Calculated properties

Calculations on AgGaGeSeS3 (P1, #1) with DFT (LDA) yield a calculated energy band gap of 1.48 eV.

Calculations on LaCo2Ge2 (I4/mmm, #139) with DFT (r2SCAN) yield a basal-plane ρe-ph at 300 K of 30.61 μΩ-cm, a phonon-limited resistivity along the c axis at 300 K of 11.79 μΩ-cm, an electron-phonon coupling strength λ of 0.232 and an electronic mean free path ℓ at 300 K of 8.053 nm.

With DFT-PBEsol, we obtain for Sn3Si2Ge (Imm2, #44) (-1.5% (001) biaxial strain) an E_strain of 3.959 meV atom⁻¹ and a mean in-plane stress σ∥ (positive = tensile) of -1.573 GPa.

Calculations on ScRuGa5 (P4/mmm, #123) with DFT (r2SCAN) yield an average volume per atom of 16.9 Å3/atom.

With WC, we obtain for Nb6Cr (C2/m) an electronic density of states near the Fermi level (within about 0.2 eV) of 1.272 states/eV per atom.

With DFT-PBEsol, we obtain for InPS2Se2 (P1) a ΘD (elastic) of 192.6 K.

With r2SCAN+SOC, we obtain for WB2 (R-3m) an average volume per atom of 9.1 Å3/atom. In the lab, WB2 (P6/mmm) shows a volume of 8.03 Å³/atom (diffraction).

Calculations on HfPd2Al (I4/mmm, #139) with hybrid DFT (HSE06) (remark: doubtful: it includes the strain energy of another functional's geometry) yield a structural energy difference relative to the Fm-3m form of 1.72 meV atom⁻¹.

Calculations on YHfAg (P2_1/m, #11) with HSEsol yield an electronic density of states near the Fermi level (within about 0.4 eV) of 0.600 states/eV per atom.

Calculations on HfSe (P-6m2) with hybrid DFT (HSE06) (remark: doubtful: it includes the strain energy of another functional's geometry) yield a formation enthalpy of -1.35 eV atom⁻¹.

With PET-OMat-S (machine-learned potential), we obtain for In3BNSb3 (R3m) a frequency of the lowest Γ-point optical mode (negative values denote imaginary frequencies) of 25.30 cm-1.

Calculations on NbV2Mo (C2, #5) with DFT-PBEsol yield a D_calc of 8.225 g cm⁻³, an average distance from each atom to its closest neighbor of 2.636 Å, an avg. distance from V to its 8 NNs of 2.675 Å and an avg. distance from Nb to its 8 NNs of 2.683 Å.

With DFT-PBEsol, we obtain for Ti5Ir (P4/mmm) (remark: without LO-TO splitting) a maximum zone-center phonon frequency (no LO-TO splitting) of 312 cm-1.

Calculations on Li3Ag2AuAt6 (P31m, #157) with DD-RSH-CAM yield a calculated minimum direct band gap of 2.617 eV.

With DFT (r2SCAN), we obtain for In2ZnSiN4 (Pm, #6) a mean bond length between the Si site and its 4 nearest neighbours of 1.811 Å.

With DFT (r2SCAN), we obtain for ordered AlAs0.5Sb0.5 (R3m, #160) (+0.5% [11-20] uniaxial strain) an E_strain of 0.195 meV atom⁻¹ and a tension-positive uniaxial stress of 0.483 GPa.